1. IrSr6Ba8 in R-3: r²SCAN computed band gap Eg 0.0 eV
2. BaSr2Sn3O9 in C2: r²SCAN energy offset between the first and second valence bands 0.01 eV
3. SnRb2Br2Cl2 in I4/mmm: r²SCAN+rVV10 density-of-states mass of conduction electrons 0.86 m_e, CB effective density of states at 300 K 2e+19 cm^-3, energy separation between the two lowest conduction bands 0.00 eV, valence-band hole effective mass 0.21 m_e, hole DOS effective mass 0.76 m_e, effective valence band density of states (300 K) 1.7e+19 cm^-3
4. C4H9N4Sb in P-1: r²SCAN+rVV10 mean atomic volume 10 Å³/atom; vs measured: volume 10.90 Å³/atom (213 K, diffraction)
5. Na2B2S7 in C2/c: HSE computed band gap Eg 3.5 eV
6. Ga2Mg3Ba in Immm: r²SCAN plasma frequency ωp 3.41 eV, Fermi velocity vF (rms) 5.52 ×10⁵ m/s, interconnect figure of merit ρλ 24.9 ×10⁻¹⁶ Ω m², plasma frequency along the direction where it is lowest 2.70 eV, largest intraband plasma frequency 4.42 eV, product of resistivity and electron mean free path along the most favourable axis 16.7 ×10⁻¹⁶ Ω m²
7. AcCaAsH2 in Cmcm: r²SCAN shifted to the HSE06 gap refractive index at 589 nm for light polarized along a 3.52, refractive index nb at 589 nm 3.68, nc(589 nm) 3.45
8. GaTi4C2As in P-6m2: r²SCAN ΔHf -0.9 eV per atom
9. Ge4Te3S in P2/c: r²SCAN+rVV10 hole effective mass at 10° from the normal to the ab plane 0.056 m_e, m* of holes at 10° from the a-axis 0.10 m_e, b-axis hole effective mass 0.41 m_e
10. La3AuGa3 in C2/m: r²SCAN mean atomic volume 26 Å³/atom
11. AgHF4 in Cmcm: HSE computed direct gap Eg^dir 3.00 eV, computed Eg (with SOC) 2.99 eV
12. Sc3Zn4Al2 in C2/m: r²SCAN average Bader volume of Sc 12.1 Å3, average Bader volume of Zn 21.9 Å3, average Bader volume of Al 17.0 Å3